crystal, space group, system, theory, result, experiment
cubic AlSb, -, -, DFT-PBEsol, "ν_H 0.260; hardness (Vickers, empirical estimate) 4.347 GPa; polycrystalline longitudinal sound velocity 4.657 km/s; transverse acoustic velocity v_T in polycrystalline form 2.652 km/s; Θ_D (elastic) 281.9 K", "Poisson's ratio 0.268 (isotropic average of measured elastic constants), Knoop hardness 4 GPa, longitudinal speed of sound 4.91 km/s, transverse speed of sound 2.84 km/s, Debye temperature 292 K"
D022 VNi3, I4/mmm, at 3 GPa, DFT-PBE, computed energy band gap 0.0 eV, -
MnFe2PdNi8, P4mm, +1.5% uniaxial strain along [001], LAK, magnetization M 1.4 μ_B/atom, -
RuCo2Si, Fm-3m, lattice fixed to that of Co2FeSi, DFT-PBE, electronic density of states near the Fermi level (within about 0.2 eV) 1.360 states/eV per atom; Fermi-surface average of v_F 2.066 10⁵ m/s; spin polarisation in the vicinity of the Fermi level -55.93 %; maximum site-projected spin moment 1.215 μB, -